{"compound": "Mn₄HgO₅", "space_group": "I4/m", "system": "treated as non-magnetic", "method": "AM05", "remark": "doubtful: it includes the strain energy of another functional's geometry", "total energy relative to the ferromagnetically initialized calculation [meV per Mn atom]": 1413}
{"compound": "Mg₃Hg₂STe₄", "space_group": "R3m", "system": "+3% [11̄00] uniaxial strain, lateral dimensions fixed", "method": "WC", "E(ε) − E(0) [meV atom⁻¹]": 5.701, "uniaxial stress (+ tensile, − compressive) [GPa]": 1.874}
{"compound": "Mn₃Sn", "space_group": "Pm3̄m", "method": "PET-OMat-S (machine-learned potential)", "remark": "not the ground state", "volume [Å3/atom]": 12.6, "measured": "Mn3Sn (P63/mmc): volume 15.77 Å³/atom (diffraction)"}
{"compound": "IrRu₆", "space_group": "R3̄m", "method": "SG4", "average DOS within approximately ±0.2 eV of the Fermi level [states/eV per atom]": 1.003}